- Hg₃CdTe₄ (Pmm2, #25), v_Hg⁰ defect (site 2 of 4), 32-atom supercell, elemental reference states: DFT-PBEsol defect formation energy 1.63 eV
- CuSr₂O₂Br₂ (I4/mmm, #139): PET-OMat-S (machine-learned potential) volume 21.4 Å³ per atom [experimental value: volume 19.50 Å³/atom (diffraction)]